We ran DFT-PBE on a (010) film of Ga2Se3 (about 12 Å thick) and found that its E_vac − E_CBM is 4.15 eV. We ran LAK on a neutral vacancy on the Ta sublattice in monoclinic lanthanum tantalate (space group #14) (simulation box of 24 atoms) and found that its total magnetic moment per cell is 1 μ_B and its largest atomic spin magnetic moment is 0.376 μ_B. When the (11-20) surface of Ga3NAs2 (space group P3m1) (5.6 Å film) is calculated with MS2, the E_vac − E_CBM is 4.44 eV. We ran PBE+D3(BJ) on ZrTiSnSe₆ (space group #8) and found that its ΔHf is -0.90 eV atom⁻¹. When Ti substituting for Zr (site 2 of 2) in Zr3Ta2C5 (space group C2/m) (1 in 9) is calculated with r²SCAN+SOC (remark: doubtful), the average DOS within approximately ±0.4 eV of the Fermi level is 0.260 states/eV per atom. We ran DFT-PBEsol on O-site P in tetragonal germanium dioxide (doped at 1 in 16, biaxially strained by -2% in the (001) plane) and found that its total magnetic moment per cell is 1 μ_B and its largest atomic spin magnetic moment is 0.307 μ_B. When Au3Cu (space group Pm-3m) is calculated with DFT-r2SCAN, the cell parameter a is 4.013 Å, the density ρ is 16.81 g cm⁻³, the average nearest-neighbor distance is 2.838 Å and the minimum atomic pair distance r_min is 2.838 Å. In the lab, Au3Cu (Pm-3m) shows a = 3.985 Å (cP4). We ran DFT-PBEsol on MgZnO2 (space group P-4m2) and found that its cell parameter a is 3.250 Å, its c-axis length is 4.487 Å, its density ρ is 4.264 g cm⁻³, its average nearest-neighbor distance is 1.971 Å and its mean interatomic distance between magnesium and its 4 nearest neighbouring atoms is 1.967 Å. We ran HSE06@PBE on CuPt-ordered Ga₂PAs and found that its calculated Eg^dir is 1.989 eV. Experiment gives GaP0.5As0.5 (alloy, F-43m) a smallest direct gap of 2.04 eV (polycrystal, 1e+17 carriers per cm³, 300 K, electroreflectance). We ran DFT-PBEsol on the (110) surface of AlSb (space group F-43m) (13.1 Å film) and found that its valence band maximum below the vacuum level is 4.86 eV. When the (110) surface of AlSb (F-43m) is measured, the ionisation energy is 5.22 eV (single crystal, (110) face, 2e+17 carriers per cm³, 300 K, p-type, photoemission threshold). We ran SevenNet-0 (machine-learned potential) on Ti₂TaNbCo₁₂ (space group #139) and found that its volume per atom is 11.8 Å³/atom. We ran vdW-DF-cx on lanthanum yttrium oxide (space group #156) and found that its calculated largest energy gap near the Fermi level is 3.997 eV and its calculated HOMO-LUMO gap is 3.997 eV. We ran rev-vdW-DF2 on Sn-site Bi in SnGeO₄ (space group #31) (1 of 4 replaced) (remark: doubtful) and found that its total magnetic moment per cell is 0.124 μ_B and its largest atomic spin magnetic moment is 0.027 μ_B. We ran DFT-PBEsol on the (0001) surface of SnGe (space group P-6m2) (14.4 Å film, hydrogen-capped) (remark: doubtful: it includes the strain energy of another functional's geometry) and found that its excess energy per unit surface area vs. the bulk and free H₂ molecules is 0.404 J/m^2. When Bi substituting for Sn (site 2 of 2) in Sn2GeSiO8 (space group Imm2) (16.7% Bi) is calculated with DFT-r2SCAN, the cell parameter a is 6.486 Å, the lattice parameter b is 6.482 Å, the c-axis length is 6.052 Å, the average distance from the dopant site to its 6 nearest neighbors is 2.154 Å and the lattice volume change on a per-atom basis is 2.314 %. We ran AM05 on the (0001) corundum-type gallium oxide surface (slab thickness = 4.5 Å) and found that its calculated Eg^dir is 2.523 eV. Experimentally, bulk Ga2O3 (α (corundum), R-3c) has a smallest direct gap of 5.3 eV. We ran optB88-vdW on Bi substituting for Nb in 1T-NbSe2 (space group P-3m1) (25% Bi) and found that its average DOS within approximately ±0.4 eV of the Fermi level is 0.446 states/eV per atom. When MgCdSn₂O₆ (space group #146) is calculated with SevenNet-0 (machine-learned potential), the ΔHf is -1.77 eV atom⁻¹. When Cd₄Hg₂S₃Se₃ (space group #156) is calculated with DFT-PBE, the bulk modulus B is 48 GPa. We ran revPBE on the (100) TiVGe₂Si₂ surface (space group #5) (slab thickness = 4.2 Å) (remark: doubtful: it includes the strain energy of another functional's geometry) and found that its surface energy γ is 1.26 J/m^2. We ran PET-OMat-S (machine-learned potential) on L10 NiAu and found that its ΔHf is 0.08 eV atom⁻¹. When a (001) thin film of indium (approximately 7 Å thick, with Sn on the outermost In sites) is calculated with DFT-r2SCAN (remark: doubtful), the average DOS within approximately ±0.2 eV of the Fermi level is 0.281 states/eV per atom. When a sheet of InGaS2 (space group R3m) (4 layers) is calculated with PBE+D3(BJ), the average nearest-neighbor distance is 2.446 Å, the geometric thickness (center to center of the outermost atoms) is 28.61 Å and the avg. interlayer spacing is 7.890 Å. We ran MACE-MPA-0 (machine-learned potential) on YSiGeTaO₈ (space group #119) and found that its ΔHf is -2.81 eV atom⁻¹. We ran PBEsol+D3 on brucite (MgH₂O₂) and found that its calculated Eg^dir is 4.583 eV. We ran DFT-PBE on bismuth trifluoride (space group #62) and found that its volume per atom is 14.9 Å³/atom. As measured, BiF3 (Fm-3m) has a volume of 12.10 Å³/atom (295 K, diffraction). We ran PBE+D3(BJ) on Si₂SeS₃ (space group #8) and found that its ΔHf is -0.64 eV atom⁻¹. We ran RPBE on the (100) cubic germanium telluride surface (slab thickness = 18.0 Å) (remark: doubtful: the cells may differ in a second way, such as a distortion that only some of them made, so their differences needn't come from the stated change) and found that its E_vac − E_CBM is 3.73 eV. Measurements on GeTe (R3m) find an electron affinity of 4.2 eV (2e+20 carriers per cm³, from Al-Al2O3-GeTe junction, tunnelling). We ran DFT-r2SCAN on TaTiCN (space group #123) and found that its average DOS within approximately ±0.4 eV of the Fermi level is 0.345 states/eV per atom. We ran DFT-PBEsol on a (110) thin film of tungsten (ca. 13 Å thick) and found that its cell parameter a is 3.155 Å, its lattice parameter b is 4.461 Å, its average nearest-neighbor distance is 2.688 Å and its geometric thickness (center to center of the outermost atoms) is 11.01 Å. When Zn-site Ag (site 4 of 6) in MgZn₃O₄ (space group #156) (16.7% Ag substitution) is calculated with DFT-PBE, the calculated largest energy gap near the Fermi level is 0.352 eV and the calculated HOMO-LUMO gap is 0.000 eV. When MgZn3O4 (alloy, P63mc) is measured, the band gap is 3.83 eV (film, optical absorption). We ran PET-OMAD-S (machine-learned potential) on InAlPSb (space group P3m1) and found that its volume per atom is 26.8 Å³/atom.